Simulation summary

Q: What does SCAN give for neutral antisite phosphorus on the gallium sublattice in GaP (32-atom host supercell, Ga-rich regime) (remark: doubtful: it includes the strain energy of another functional's geometry)?
A: The ΔE<sub>f</sub> is 4.15 eV.

Task: estimate the PET-OMat-S (machine-learned potential) result for La3Ac (Pm-3m).
Answer: aggregate shear-wave velocity V<sub>S</sub> 1.215 km/s and Θ<sub>D</sub> (elastic) 119.2 K

Q: What does r2SCAN give for the (010) surface plane of SrTaNO<sub>2</sub> (Pmc2<sub>1</sub>) (t<sub>film</sub> = 11.5 Å)?
A: The ionization energy is 5.68 eV.

Q: What does LDA give for ordered ZrSe<sub>1.5</sub>S<sub>0.5</sub> (Cm) (remark: doubtful: the gap is so narrow that the bands may be crossed or inverted)?
A: The calculated E<sub>g</sub> (direct) is 0.162 eV.

In experiments on Al0.25Ga0.75N (alloy, P63mc), the band gap is 3.95 eV (film, 106 nm, 300 K, spectroscopic ellipsometry).
Q: What does HSEsol give for ordered Al<sub>0.25</sub>Ga<sub>0.75</sub>N (Cm)?
A: The calculated E<sub>g</sub> (direct) is 3.727 eV.

Q: What does r2SCAN give for the (11-20) surface plane of ordered In<sub>0.5</sub>Al<sub>0.5</sub>Sb (P3m1) (t<sub>film</sub> = 4.5 Å)?
A: The mean distance to the closest neighbouring atom is 2.669 Å, the slab thickness between the outermost nuclei is 3.010 Å and the shortest interatomic distance is 2.628 Å.

Task: estimate the rev-vdW-DF2 result for ordered SnS<sub>1.5</sub>Se<sub>0.5</sub> (P2<sub>1</sub>/m).
Answer: calculated band gap 0.75 eV

Q: What does MACE-MPA-0 (machine-learned potential) give for Sc<sub>2</sub>AlGaO<sub>6</sub> (R3)?
A: The Voigt–Reuss–Hill shear modulus is 87.39 GPa, the isotropic Young's modulus in the Voigt–Reuss–Hill (VRH) scheme is 224.7 GPa, the single-crystal elastic constant C11 is 336.1 GPa, the single-crystal elastic constant C12 is 156.0 GPa, the single-crystal elastic constant C13 is 97.02 GPa and the single-crystal elastic constant C33 is 240.9 GPa.

Task: estimate the PBE result for Ag<sub>2</sub>BiNbO<sub>6</sub> (R3).
Answer: D(E) averaged from about 0.4 eV below to about 0.4 eV above E<sub>F</sub> 0.513 states/eV per atom

Task: estimate the PET-OMat-S (machine-learned potential) result for the (10-10) surface plane of palladosilicide (Pd<sub>2</sub>Si) (t<sub>film</sub> = 11.1 Å).
Answer: surface formation energy 1.36 J m-2

Task: estimate the LDA result for GeSb<sub>2</sub>S<sub>2</sub>Te<sub>2</sub> (R3m).
Answer: V/N 25.8 Å³/atom

Q: What does WC give for a fluorine substitutional on hydrogen (14-fold site) in La<sub>2</sub>H<sub>5</sub> (I4<sub>1</sub>/amd) (5% F-doped)?
A: The D(E) averaged from about 0.4 eV below to about 0.4 eV above E<sub>F</sub> is 0.179 states/eV per atom.